First-principles data

Task: estimate the DFT (r2SCAN) result for HfNiAu [Pnma].
Answer: shear modulus 53 GPa and Young's modulus 145 GPa

Task: estimate the Boltzmann equation in the hybrid HSE06 result for MgCoGe2O6 [C2/c].
Answer: share of the lattice thermal conductivity that is tunnelling between modes at 300 K by the Boltzmann equation in HSE06 4.61 % and mean width of the phonons, as a share of their frequency, at 300 K by the Boltzmann equation in HSE06 1.43 %

Task: estimate the DFT (r2SCAN) result for the (112̄0) facet of TbMgPd intermetallic [P6̄2m].
Answer: surface energy 1.1 J/m2

Q: What does Boltzmann equation in the hybrid HSE06 give for the magnesium iron chromium oxide MgFeCrO₄ [P4₁22] (temperature: 300) (remark: without scattering by spins)?
A: The mean lattice thermal conductivity at 300 K by the Boltzmann equation in HSE06 is 33.90 W/(m K), the lattice thermal conductivity in HSE06 at 300 K in the worst direction is 33.12 W/(m K) and the ratio of the best direction's lattice thermal conductivity to the worst's at 300 K by the Boltzmann equation in HSE06 is 1.07.

Task: estimate the r²SCANh result for the hafnium titanium oxide Hf₂TiO₆ [Pbcn] (remark: without LO-TO splitting).
Answer: top optical phonon 835 cm-1

Q: What does DFT (r2SCAN) give for the (103) facet of YCu₂Sn₂ intermetallic [P4/nmm]?
A: The surface energy is 0.9 J/m2.

Q: What does DFT (r2SCAN) give for SrPdAu intermetallic [Imma]?
A: The energy of formation is -0.7 eV/atom.

Q: What does DFT (r2SCAN) give for Li2BeSiO4 [C2221]?
A: The energy of formation is -2.8 eV/atom.

Q: What does r²SCAN, from the optical spectrum give for Zr₆CuBi₂ intermetallic [P6̄2m]?
A: The plasma energy of the free electrons is 2.76 eV.

Q: What does DFT (r2SCAN) give for the manganese nickel arsenide MnNi₅As [P4/mmm]?
A: The largest atomic moment is 3.68 μB, the magnetisation is 0.68 T, the size of the spin polarisation at Fermi level is 20 % and the lead of parallel spins over the best other order is 7 meV per magnetic atom.

Q: What does r²SCAN+U give for the bismuth zinc nickel oxide Bi₄Zn₃Ni₃O₁₆ [P2₁/c]?
A: The volume is 12 Å³/atom.

Q: What does DFT (r2SCAN) give for Cu₁₀In₇ intermetallic [C2/m]?
A: The net moment is 0.0 μB/atom.

Task: estimate the r²SCAN+rVV10 result for the (105) facet of Pb₃GeS₄ [I4/mmm] (remark: perhaps lowered by a distortion).
Answer: surface energy 0.3 J/m2

Q: What does DFT (r2SCAN) give for the (110) surface of clinopyroxene MgGeO3 [C2/c]?
A: The surface energy is 1.0 J/m2.

Task: estimate the DFT (r2SCAN) result for the zinc titanium niobium oxide ZnTiNb₂O₈ [C2/c].
Answer: bulk modulus 180 GPa

Q: What does r²SCANh give for RbLaO2 [R-3m]?
A: The theoretical band gap is 4.7 eV.

Experiment gives YVO4 (I41/amd) a band gap of 3.8 eV (zircon, single crystal, optical absorption and reflectance).
Q: What does hybrid DFT (HSE06) give for wakefieldite (YVO₄)?
A: The theoretical band gap is 4.6 eV.

Q: What does DFT (r2SCAN) give for the (001) facet of Tm₂Te₄O₁₁ [C2/c] (remark: 4f levels left out)?
A: The ionization energy is 5.7 eV.

Task: estimate the DFT (r2SCAN) result for the iron aluminum silicide Fe₃AlSi₂ [P4/mmm].
Answer: density 6.60 g/cm³, energy above competing phases 18 meV/atom, cohesive energy 4.76 eV/atom and states at Fermi level 0.52 per eV per atom

Task: estimate the the Boltzmann equation for a metal (r²SCAN, scaled by Ziman's formula, with PBEsol's spin-orbit correction) result for the tantalum niobium carbide Ta₂NbC₃ [Immm].
Answer: phonon-limited resistivity at 77 K by Ziman's formula in r2SCAN, with any correction for spin-orbit coupling 3.38 μΩ cm

Task: estimate the DFT (r2SCAN) result for Ta₉O₂₁(PO₄) [I4̄].
Answer: bulk modulus 198 GPa

Task: estimate the Meep, on r²SCAN result for CoBe2 [Cmcm].
Answer: contrast of the mask's dense lines 96.0 % and mask's difference in best focus between two pitches 7.5 nm

Q: What does HSE06 with spin-orbit coupling where it matters, at 300 K give for the thallium platinum chloride Tl₂PtCl₆ [Fm3̄m]?
A: The density-of-states mass of the electrons in HSE06 is 1.27 mₑ.

Task: estimate the DFT (r2SCAN) result for PrPtSn intermetallic [P6̄2m].
Answer: shear modulus 51 GPa and Young's modulus 133 GPa